Simulation summary

Calculations on a neutral interstitial oxygen atom (O_i) in Nb2PtSi2 (C2/m, no. 12) (supercell of 30 atoms) with DFT-r2SCAN (remark: doubtful: the average over energy may be far from the value at the Fermi level itself, and can even change the other way) yield a DOS near E_F (about ±0.4 eV) of 0.412 states/eV per atom.

Calculations on scheelite-type YAsO4 with DFT-r2SCAN yield a computed E_g of 4.76 eV.

With DD-RSH-CAM, we obtain for SrO2 (Pnma, no. 62) a computed E_g of 7.01 eV.

Calculations on Ba2Ga3Ge (P6/mmm, no. 191) with DFT-HSE06 yield a mean atomic volume of 28.5 Å³ per atom.

Calculations on Lu8C3N (R-3m, no. 166) with DFT-r2SCAN yield a mean atomic volume of 20.0 Å³ per atom.

Calculations on the (10-10) surface of PtPd3Te8 (P-3m1) (7.0 Å film) with PET-OMat-S (machine-learned potential) yield a specific surface energy of 0.29 J/m².

Calculations on a neutral missing titanium atom (v_Ti) (site 3 of 5) in Ti12InSn3 (Pmmm, no. 47) (32-atom cell, μ_i = μ_i(pure element)) with PET-OMAD-S (machine-learned potential) yield an E_form of 1.71 eV.

With OFR2, we obtain for TaWN (P4/nmm, no. 129) (remark: doubtful: it includes the strain energy of another functional's geometry) a formation energy of -0.86 eV per atom.

With DFT-HSE06, we obtain for cadmium incorporated on the silicon sublattice (Cd_Si) in SiO2 (I-42d, no. 122) (1/16 substitution) a computed largest gap near E_F of 5.239 eV, a computed highest occupied to lowest unoccupied eigenvalue gap of 0.456 eV, a total magnetic moment per cell of 2 μ_B and a maximum spin magnetic moment on a single atom of 0.353 μ_B. In experiments on undoped SiO2 (quartz, P3121), the band gap is 9.0 eV (approximate).

Calculations on chlorine incorporated on the sulfur sublattice (Cl_S) (next to 1 Nb and 2 Ta) in TaNb2WS8 (Pmm2, no. 25) (1/16 substitution) with r2SCAN+D3(BJ) yield an a-axis length of 3.287 Å, a b-axis lattice constant of 12.28 Å, a unit-cell parameter c of 5.704 Å, an average of the 3 shortest interatomic distances from the doping site of 2.573 Å and a change in cell volume per atom of 0.052 %.

Calculations on strontium incorporated on the calcium sublattice (Sr_Ca) in CaCu4In (F-43m, no. 216) (1/4 substitution) with r2SCAN+SOC yield a substitution energy E_sub of 0.66 eV.

With DFT-r2SCAN, we obtain for the (10-10) surface of Mg2RhSi (P63/mmc) (10.8 Å film) a work function of 3.66 eV.

With DFT-HSE06, we obtain for the (110) surface of V2In (I4/mmm) (11.2 Å film) a DOS near E_F (about ±0.2 eV) of 0.533 states/eV per atom.

Calculations on the NaMgSb(100) surface (P4/nmm, no. 129) (film 11.5 angstroms in thickness) with DFT-r2SCAN yield an ionization potential of 4.35 eV.

Calculations on KCuTe (P-6m2) with DFT-HSE06 yield a mean atomic volume of 29.5 Å³ per atom. In the lab, KCuTe (P63/mmc) shows a volume of 28.57 Å³/atom (diffraction).

Calculations on the (010) surface of BeZnS2 (Pmc21) (12.5 Å film) with DFT-HSE06 yield a computed lowest direct band-gap energy E_dir of 4.257 eV.